| Compound | Space group | experimental value | Method | Remark | Cell volume per atom [Å³/atom] |
|---|---|---|---|---|---|
| ZrIr$_{2}$ | #141 | ZrIr2 (Fd-3m): volume 16.61 Å³/atom (diffraction) | PET-OMat-S (machine-learned potential) | - | 16 |
| Cu$_{2}$SiS$_{3}$ | #43 | - | r2SCAN meta-GGA | - | 17 |
| Cr$_{2}$SbTe$_{6}$ | #162 | - | DFT (PBEsol) | not the ground state | 27 |
| ZnGaBi | #216 | - | r2SCAN meta-GGA | - | 24 |
| PbBiAsO5 | P-1 | - | r2SCAN meta-GGA | - | 16 |
| Cr$_{4}$SnS$_{8}$ | #216 | - | PET-OMat-S (machine-learned potential) | - | 20 |
| Fe$_{3}$CoB$_{2}$ | #42 | - | MACE-MPA-0 (machine-learned potential) | - | 9 |
| MgNi$_{2}$Al | #225 | - | PET-OMat-S (machine-learned potential) | - | 13 |
| Sc3CoIn | P63/mmc | - | PET-OMat-S (machine-learned potential) | - | 21 |
| Ge$_{2}$Si | #36 | - | DFT (PBEsol) | - | 22 |
| TiNb2As | I-4 | - | SevenNet-l3i5 (machine-learned potential) | - | 17 |
| AuCu$_{4}$ | #139 | - | DFT (PBEsol) | - | 13 |
| MgLaZn | P-62m | - | MACE-MPA-0 (machine-learned potential) | - | 25 |
| La2Si2O7 | C2/m | La2Si2O7 (P-1): volume 13.17 Å³/atom (diffraction) | HSE06 hybrid DFT | - | 15 |
| TaW$_{2}$Mo | #44 | - | r2SCAN meta-GGA | - | 16 |
| TiMnSe$_{4}$ | #12 | - | rev-vdW-DF2 | - | 21 |
| HgAlBSnO6 | R3 | - | SevenNet-l3i5 (machine-learned potential) | - | 12 |
| PbGe$_{11}$O$_{16}$ | #21 | - | r2SCAN meta-GGA | - | 14 |
| Co$_{4}$PdNi$_{3}$ | #12 | - | r2SCAN meta-GGA | - | 11 |
| YGa6 | P4/nbm | volume 19.07 Å³/atom (diffraction) | PET-OMAD-S (machine-learned potential) | - | 18 |
| MgHfPt$_{2}$Sb$_{2}$ | #122 | - | DFT (PBEsol) | - | 21 |
| Ta3TiC4 | R-3m | - | MACE-MPA-0 (machine-learned potential) | - | 11 |
| RuCo$_{3}$Ni$_{3}$ | #160 | - | DFT (PBEsol) | - | 11 |
| Au$_{6}$Cu$_{7}$ | #166 | - | DFT (PBEsol) | - | 14 |
| chalcopyrite CdGeAs$_{2}$ | #122 | - | r2SCAN meta-GGA | - | 25 |
| CaCdNb$_{4}$O$_{12}$ | #12 | - | r2SCAN meta-GGA | - | 13 |
| Mo$_{3}$Re$_{2}$S$_{7}$Te$_{3}$ | #8 | - | rVV10 | - | 21 |
| Ru$_{5}$Ni$_{5}$IrCo | #44 | - | PET-OMat-S (machine-learned potential) | - | 12 |
| Fe$_{2}$PdMn$_{3}$Ni$_{9}$ | #44 | - | DFT (PBEsol) | - | 11 |
| Ba$_{2}$PdS | #74 | - | HSE06 hybrid DFT | - | 34 |
| SnCdHg$_{2}$Se$_{4}$ | #121 | - | HSE06 hybrid DFT | - | 32 |
| Ti2Co3Ir2Pt | C2/m | - | SOGGA | - | 13 |